DFT results

With BEEF-vdW, we obtain for SrAgO2 [P4/mmm] a formation energy of -1.56 eV per atom.

With LDA (VWN), we obtain for Ti3Zn2Si [P4/mmm] a computed band gap Eg of 0.00 eV.

With PET-MAD-S 1.6 (machine-learned potential), we obtain for C40 TaGe2 [P6422] an average volume per atom of 15.9 Å3/atom. Experiment gives it a volume of 15.79 Å³/atom (diffraction).

With DFT-HSE06, we obtain for LuSb2O4Cl [P4/mmm] (+2.4% biaxial strain in the (100) plane) a computed band gap Eg of 1.82 eV.

With PBEsol+U, we obtain for TbSBr [P4/nmm] (remark: without LO-TO splitting) a highest phonon wavenumber at q = 0 (without LO–TO splitting) of 286 cm-1.

Calculations on pyrite-type SiN2 with DFT-r2SCAN yield a lowest optical phonon frequency at Γ (imaginary shown as negative) of 418.6 cm-1, an average κL at 300 K of 213.3 W/(m·K) and an isotropic average of the lattice thermal conductivity tensor at 300 K in the absence of isotopic disorder of 230.9 W/(m·K).

Calculations on Ni2AgAl3 [Cmmm] with DFT-HSE06 yield a K0 of 145 GPa.

Calculations on NiAuSn4 [P4/mmm] with DFT (LDA) yield an average volume per atom of 21.7 Å3/atom.

With DFT-r2SCAN, we obtain for Be2Zn4S2Te3Se [C2] an average ε∞ of 6.686 and an orientationally averaged refractive index in the long-wavelength limit of 2.586.

With PET-MAD-S 1.6 (machine-learned potential), we obtain for Ba2NF [R-3m] ((0001) biaxial strain, ε = +0.8%) an average volume per atom of 23.4 Å3/atom.

With DFT-PBEsol, we obtain for ordered Ga0.5Al1.5AsBi [P3m1] an average volume per atom of 27.1 Å3/atom.

With HISS, we obtain for ScFe [Pm-3m] a computed band gap Eg of 0.00 eV.

With DFT-HSE06, we obtain for Mo2PtNi [Pmm2] an average volume per atom of 13.9 Å3/atom.

Calculations on TiNbAl2 [P4/mmm] with PET-OMat-S (machine-learned potential) yield an elastic constant C44 of 114.1 GPa and an isotropic Poisson ratio (VRH) of 0.287.

With MACE-MPA-0 (machine-learned potential), we obtain for Ca2AuCu [P4/mmm] a Hill shear modulus of 22.36 GPa, a modulus of elasticity (Hill average) of 57.00 GPa, an elastic constant C11 of 71.88 GPa, an elastic constant C12 of 24.89 GPa, an elastic constant C13 of 28.12 GPa and an elastic constant C33 of 73.21 GPa.

With DFT-HSE06, we obtain for SrAl2TeSe3 [Aem2] a computed band gap Eg of 3.12 eV.

Calculations on In2GaAlSb3P [P1] with DFT-r2SCAN yield an avg. distance from Sb to its 4 NNs of 2.741 angstrom.

Calculations on Y3CuPbS7 [P63] with r2SCAN+SOC (remark: doubtful: it includes the strain energy of another functional's geometry) yield a formation energy of -1.58 eV per atom.

Calculations on VNbW2C2 [Pm] with SevenNet-0 (machine-learned potential) yield a formation energy of -0.33 eV per atom.

Calculations on BeMg3SeTeS2 [Cm] (+1.6% [010] uniaxial strain, lateral dimensions fixed) with DFT-r2SCAN yield a strain energy per atom of 1.634 meV/atom and a σ (uniaxial, tension positive) of 1.362 GPa.

With DFT-HSE06, we obtain for SnPbZn2SeTe3 [Pm] a computed lowest direct bandgap of 1.048 eV.

Calculations on Rb2LaScS4 [P-3m1] (lattice parameters set to Rb2YScS4 values) with DFT-r2SCAN yield a lowest optical phonon frequency at Γ (imaginary shown as negative) of 52.99 cm-1, an average ε∞ of 4.913, an orientationally averaged refractive index in the long-wavelength limit of 2.217 and an optical birefringence (extraordinary minus ordinary) of -0.257.

Calculations on Y3PdZn2 [P4/mmm] with mBEEF yield a formation energy of -0.62 eV per atom.

Calculations on CuAgZn2 [Fm-3m] with WC yield an average DOS within approximately ±0.2 eV of the Fermi level of 0.242 states/eV per atom and an average Fermi velocity of 13.96 10⁵ m/s.

Calculations on Cd5PbSSe5 [R3] with DFT-PBEsol yield an effective mass of electrons of 0.20 m₀.

Calculations on Mg4SiGeO8 [P3m1] with r2SCAN+D3(BJ)-ATM yield an average volume per atom of 10.6 Å3/atom.

With DFT-PBEsol, we obtain for ScGaO3 [P63/mmc] an average volume per atom of 11.0 Å3/atom.

With DFT-PBEsol, we obtain for SnCSi6 [P-42m] an average volume per atom of 18.5 Å3/atom.

Calculations on MgGeP2 [I-42d] with MS1 yield an average volume per atom of 22.1 Å3/atom.

Calculations on Ta2WVC4 [Cmmm] with MACE-MPA-0 (machine-learned potential) (remark: without LO-TO splitting) yield a highest phonon wavenumber at q = 0 (without LO–TO splitting) of 713 cm-1.

Calculations on MnHgS2 [Pmc21] with r2SCAN+rVV10 (remark: not the ground state) yield an average volume per atom of 23.6 Å3/atom.

With BEEF-vdW, we obtain for ordered SbSeI0.5Cl0.5 [C2/m] a formation energy of -0.51 eV per atom.